Calculated properties

Al2InP3 [P3m1], at 8 GPa / DFT (PBE) / static k value 10.8
CaF2 [P42/mnm] / PBE+U / lowest q = 0 optical phonon frequency ν_opt (minus sign if imaginary) 60.99 1/cm / average high-frequency dielectric constant 2.086 / directionally averaged long-wavelength refractive index 1.444 / ne − no 0.035 [experiment: CaF2 (Fm-3m): size of the birefringence = 0.0025 (evaporated film, from columnar microstructure, optic axis normal to film); CaF2 (fluorite, Fm-3m): electronic permittivity = 2.05 (300 K, FT-IR reflectivity and transmittance with Lorentz fit); CaF2 (phase not stated): refractive index = 1.434 (polycrystal, at 587.6 nm, hot-pressed, Irtran 3)]
ordered Ge0.5Si0.5O2 [Cmmm], +2% axial strain in the [100] direction / DFT (PBEsol) / electron band mass 0.32 mₑ
Cu2Ir [I4/mmm], ε_biax = -1.5% in the (110) plane, all other strains zero / DFT-LDA / D(E) averaged from about 0.2 eV below to about 0.2 eV above EF 0.845 states/eV per atom / mean Fermi velocity ⟨vF⟩ 3.960 10⁵ m/s / E_strained − E_unstrained 9.501 meV/atom / direction-averaged in-plane stress σip (positive for tension) -9.203 GPa